First-principles data

* ordered Mg<sub>0.5</sub>Cd<sub>0.5</sub>Sn<sub>0.5</sub>Ge<sub>0.5</sub>O<sub>3</sub> (space group R3): vdW-DF-cx cell volume per atom 11 Å³/atom
* InGa<sub>4</sub>AlSb<sub>6</sub> (space group Cm): GGA-PBE cell volume per atom 31 Å³/atom
* HfSi (space group Cmcm): GGA-PBE cell volume per atom 20 Å³/atom [observed: HfSi (Pnma): volume = 16.97 Å³/atom (diffraction)]
* orthorhombic Ru₂Cl₅Br (space group Amm2, No. 38): PBE+D3(BJ) cell volume per atom 23 Å³/atom
* LiAlTaP3 (space group Ama2): PET-MAD-S 1.6 (machine-learned potential) cell volume per atom 20 Å³/atom
* BaCuRuAs2 (space group I-4m2): SevenNet-0 (machine-learned potential) cell volume per atom 22 Å³/atom
* GeSc2S4 (space group I-4m2): GGA-PBEsol cell volume per atom 20 Å³/atom
* ordered InSb<sub>0.8</sub>As<sub>0.2</sub> (space group R3m), under uniaxial strain of +3% in the [0001] direction: GGA-PBEsol cell volume per atom 34 Å³/atom
* AuPd<sub>9</sub>In<sub>2</sub> (space group Cmmm), under 6 GPa pressure: GGA-PBE cell volume per atom 16 Å³/atom
* In<sub>3</sub>Ag<sub>5</sub>S<sub>4</sub> (space group Cm): r2SCAN meta-GGA cell volume per atom 26 Å³/atom
* Nb<sub>6</sub>Fe<sub>8</sub>Zn<sub>15</sub> (space group Fm-3m): GGA-PBE cell volume per atom 15 Å³/atom
* TiSiO<sub>4</sub> (space group P6<sub>3</sub>mc): rigid-ion Morse (force field) cell volume per atom 20 Å³/atom
* MgAl2HfO6 (space group P4/mmm): MACE-MPA-0 (machine-learned potential) cell volume per atom 10 Å³/atom
* TaNbAl6 (space group C2/m): GGA-PBEsol cell volume per atom 16 Å³/atom
* α-quartz GeO2 (space group P3221), +0.75% uniaxial strain along [1-100]: rigid-ion Morse (force field) cell volume per atom 17 Å³/atom [observed: unstrained GeO2 (P3221): volume = 13.53 Å³/atom (diffraction)]
* RbPbI<sub>2</sub>Br (space group Pmmm), under 1.5 GPa pressure: GGA-PBEsol cell volume per atom 40 Å³/atom
* ZrTi<sub>3</sub>MoN<sub>5</sub> (space group R3m): GGA-PBEsol cell volume per atom 10 Å³/atom
* MnCuZnAl (space group P4mm): GGA-PBE cell volume per atom 13 Å³/atom
* HgPbSSe (space group Pmm2): DFT-LDA cell volume per atom 30 Å³/atom
* ordered NiGe<sub>0.125</sub>Si<sub>0.875</sub> (space group Pm), +1.5% isotropic strain within the (100) plane: r2SCAN meta-GGA cell volume per atom 12 Å³/atom
* YAgOSe (space group R3m): GGA-PBEsol cell volume per atom 18 Å³/atom
* α-Al: GGA-PBEsol cell volume per atom 16 Å³/atom [observed: volume = 16.41 Å³/atom (diffraction)]
* In<sub>4</sub>Al<sub>2</sub>As<sub>5</sub>Sb (space group Cm): PET-MAD-S 1.6 (machine-learned potential) cell volume per atom 27 Å³/atom
* ordered Ge<sub>0.5</sub>Si<sub>0.5</sub>O<sub>2</sub> (space group Cmmm), -1.5% isotropic strain within the (001) plane: WC cell volume per atom 9 Å³/atom
* AuGaSSe (space group Cm), +1% biaxial strain in the (001) plane: r²SCAN+D3(BJ) cell volume per atom 22 Å³/atom
* Ba<sub>2</sub>LaNbO<sub>6</sub> (space group C2/m), -3% isotropic strain within the (001) plane: GGA-PBE cell volume per atom 16 Å³/atom [observed: unstrained Ba2LaNbO6 (C2/m): volume = 16.10 Å³/atom (diffraction)]
* Cu2Ga2SSe3 (space group C2): DFT-LDA cell volume per atom 20 Å³/atom
* MnSe (space group I-4m2), +1% isotropic strain within the (110) plane: MACE-MPA-0 (machine-learned potential) cell volume per atom 27 Å³/atom [observed: unstrained MnSe (P63mc): volume = 24.70 Å³/atom (diffraction)]
* Mg2ZnO3 (space group P-3m1): DFT-LDA cell volume per atom 9 Å³/atom
* ordered Ge<sub>0.125</sub>Sn<sub>0.875</sub> (space group P-43m), under uniaxial strain of +0.8% in the [110] direction: GFN1-xTB (tight binding) cell volume per atom 33 Å³/atom
* ZnGePAs (space group R3m), +1% biaxial strain in the (0001) plane: PET-OMAD-S (machine-learned potential) cell volume per atom 22 Å³/atom
* WZrSSe<sub>3</sub> (space group P3m1): PBE+D3(BJ) cell volume per atom 21 Å³/atom